Computed values

orthorhombic Mo₂WN₆ (C222) by HSE => calculated band gap 1.1 eV
MgCd3Te4 (Pmm2), +3.6% shear strain between [001] and [010] by PET-OMat-S (machine-learned potential) => lowest optical-branch frequency at the BZ center (negative for an imaginary mode) 33.20 1/cm
PTaO4 (Cm) by GGA-PBEsol => ΔH_f -2.2 eV per atom
monoclinic In₂AlGaTeSe₃ (Cm) by PET-MAD-S 1.6 (machine-learned potential) => isotropic aggregate V_S 1.617 km/s, elastic-constant Debye temperature T_D 174.0 K
tetragonal SrMgAu₂ (P4/mmm), at the lattice parameters of CaMgAu₂ by MS-B86bl (remark: doubtful) => average band velocity magnitude at E_F 7.073 10⁵ m/s
tetragonal SrAg₂S₂ (I4₁/amd), -1% uniaxial deformation along [110] by PET-OMat-S (machine-learned potential) => E_strain 0.222 meV atom⁻¹, axial stress under uniaxial loading (tensile positive) -0.302 GPa
cubic perovskite strontium ferrate(IV) by LDA+U => average volume per atom 11 Å3/atom
La2Ag3Zn (Cm) by r²SCAN => ΔH_f -0.3 eV per atom
TiTe2 (Fdd2) by LDA => calculated band gap 0.0 eV [observed: TiTe2 (P-3m1): band gap = 0 eV (metallic, no gap)]
rhombohedral La₂SH₄ (R3̄m) by HSE => average electron effective mass 0.58 m_e
SrLa2Se4 (Fd-3m) by PET-OMAD-S (machine-learned potential) => C11 30.89 GPa, C12 43.64 GPa, C44 1.62 GPa
rhombohedral Ag₂TeBr₆ (R3̄), at the lattice parameters of Ag₂TeCl₆ by HSE12 => calculated band gap 2.8 eV
cubic LuZn₂In (Fm3̄m) by GGA-PBEsol => ΔH_f -0.2 eV per atom
InAl4As2Sb3 (Cm), +2% uniaxial strain along [010], other dimensions held by CAM-B3LYP => calculated band gap 4.3 eV
tetragonal TiNb₂Si₂ (P4/mbm) by PET-MAD-S 1.6 (machine-learned potential) (remark: without LO-TO splitting) => highest-frequency Γ mode without LO–TO splitting 444 1/cm
CuBOSe (Cc) by GGA-PBEsol => lowest optical-branch frequency at the BZ center (negative for an imaginary mode) 35.54 1/cm
tetragonal Na₂ZnSiTe₄ (I4̄) by GGA-PBEsol => C44 11.10 GPa
hexagonal SrO (strontium oxide) (P6₃mc) by r²SCAN => static ε_r 7 [observed: SrO (Fm-3m): static permittivity = 13.3 (273 K, dielectric measurement at 2 MHz)]
tetragonal SrCa₂NP (P4/mmm) by HSE => ΔH_f -1.0 eV per atom
tetragonal Ta₂W₂Cu (I4/mmm) by r²SCAN => DOS within ~0.2 eV of E_F 0.604 states/eV per atom
tetragonal PtCd₂In (P4/mmm) by GGA-PBEsol => intrinsic resistivity at 300 K 10 μΩ-cm
RbK2H3 (Immm) by GGA-PBEsol (remark: without LO-TO splitting) => highest-frequency Γ mode without LO–TO splitting 871 1/cm
orthorhombic SrPb₃Se₄ (Cmmm) by r²SCAN => density 7.111 g cm⁻³, average nearest-neighbor distance 3.104 Å, a 8.786 Å, lattice parameter b 12.42 Å, lattice parameter c 4.389 Å, average nearest-neighbor distance at the 6-coordinate Se site 3.105 Å
cubic LiHfPtGa (F4̄3m) by r²SCAN => average electron effective mass 1.73 m_e
tetragonal ZrTaTi₂Ge₂ (P4mm) by HSE => DOS within ~0.2 eV of E_F 0.514 states/eV per atom
trigonal Zr₂N (P3̄m1) by r²SCAN => DOS within ~0.2 eV of E_F 0.901 states/eV per atom, average band velocity magnitude at E_F 2.687 10⁵ m/s, isotropically averaged Drude plasma energy 3.911 eV, ab-plane unscreened plasma frequency 3.856 eV, Drude ħω_p (c-axis component) 4.020 eV, ⟨ρλ⟩ (orientational average) 10.85 10⁻¹⁶ Ω m²
CuY3N2S2 (P-4m2) by r²SCAN => average electron effective mass 1.86 m_e
trigonal BaCa₂Mg₆Sb₆ (P3̄1m) by GGA-PBEsol => harmonic mean of the directional hole effective masses 0.223 m_e, VRH shear modulus G 26.26 GPa, Young's modulus (Voigt–Reuss–Hill average) 64.94 GPa, max. Γ phonon freq. (computed cell) 253.9 1/cm, mixing enthalpy with respect to P3̄m1 CaMg₂Sb₂ and P3̄m1 BaMg₂Sb₂ 14.22 meV atom⁻¹, isotropic Poisson ratio (VRH) 0.237
β-magnesium arsenide (P3̄m1) by BEEF-vdW => ΔH_f -0.6 eV per atom [observed: Mg3As2 (phase not stated): formation enthalpy = -88.8 kcal/mol (298 K)]
triclinic Zn₂GeSiSb₃As (P1) by HSE => calculated band gap 0.7 eV
tetragonal Cu₄PtAl₅ (P4/mmm) by LDA => DOS within ~0.2 eV of E_F 0.255 states/eV per atom
Ag2HgSnS3Se (Cm), +2% uniaxial strain along [010] by AM05 => E_strain 1.320 meV atom⁻¹, axial stress under uniaxial loading (tensile positive) 0.859 GPa